Computed values

* rhombohedral Al2GeMgO6 (R3), on the lattice of MgAl2SnO6: DFT-r2SCAN CBM effective mass 0.38 m0
* monoclinic C4H8N12O6 (P2_1/c): HSEsol+SOC CBM effective mass 3.10 m0
* trigonal AgCl6KMn (P312): DFT-PBEsol (remark: doubtful) CBM effective mass 4.27 m0
* wurtzite SeZn, -1.5% uniaxial strain along [11-20]: DFT (LDA) CBM effective mass 0.09 m0; vs experiment: unstrained SeZn (F-43m): electron mass 0.13 m_e
* tetragonal Se2Si (I4/mcm): r2SCAN+D3(BJ) CBM effective mass 0.58 m0
* trigonal Mg5P4Sr (P-3m1): SOGGA CBM effective mass 0.44 m0
* rhombohedral B3Ga4N7 (R3m): HSEsol (remark: doubtful) CBM effective mass 0.48 m0
* KAlTe2 (P42/m): AM05 CBM effective mass 0.74 m0
* triclinic C10H22MnN4O16P4 (P-1), at 5 GPa: rVV10 (remark: doubtful) CBM effective mass 5.30 m0
* triclinic C10H14O4Pt (P-1), -2.4% biaxial strain in the (001) plane: r2SCAN+D3(BJ) CBM effective mass 2.28 m0
* PbSrPBr (R3m), +0.5% uniaxial strain along [1-100]: mBEEF CBM effective mass 0.30 m0
* orthorhombic C8O4S2 (Pca2_1): mBJ CBM effective mass 5.66 m0
* tetragonal Cu6NbTe8V (P-4m2): DFT-PBEsol CBM effective mass 1.13 m0
* cubic AlBa2NbO6 (Fm-3m), +2% biaxial strain in the (111) plane: LAK (remark: doubtful: the result may have an error that comes from the set-up or the analysis) CBM effective mass 1.18 m0
* orthorhombic C2H3N5O2 (P2_12_12_1): r2SCAN+D3(BJ) (remark: doubtful) CBM effective mass 7.73 m0
* B2PAs (I-42d), -0.8% uniaxial strain along [001]: DFT-r2SCAN CBM effective mass 0.29 m0
* C2HCl5 (Pnma), +1.6% uniaxial strain along [001]: r2SCAN+D4 CBM effective mass 1.75 m0
* triclinic O11Sb4Ta2 (P-1): DFT-PBEsol (remark: doubtful: two programs disagree under PBEsol) CBM effective mass 1.09 m0
* trigonal B2BaBe2F2O6Zn (P-3), at 4 GPa: DFT-HSE06 CBM effective mass 0.59 m0
* tetragonal AsBr2ClSr3 (P4/mmm), +1% biaxial strain in the (001) plane: DFT-r2SCAN CBM effective mass 0.41 m0
* orthorhombic BaLa2O4 (Cmcm): DFT-r2SCAN CBM effective mass 0.74 m0
* BeMn2Se2Te (P3m1): DFT-HSE06 (remark: not the ground state) CBM effective mass 1.00 m0
* monoclinic PtS4Zr (P2/m), +1% uniaxial strain along [001]: r2SCAN+D3(BJ) CBM effective mass 0.45 m0
* Se3Sn4Te, nanosheet: SCAN+rVV10 (remark: doubtful) CBM effective mass 0.16 m0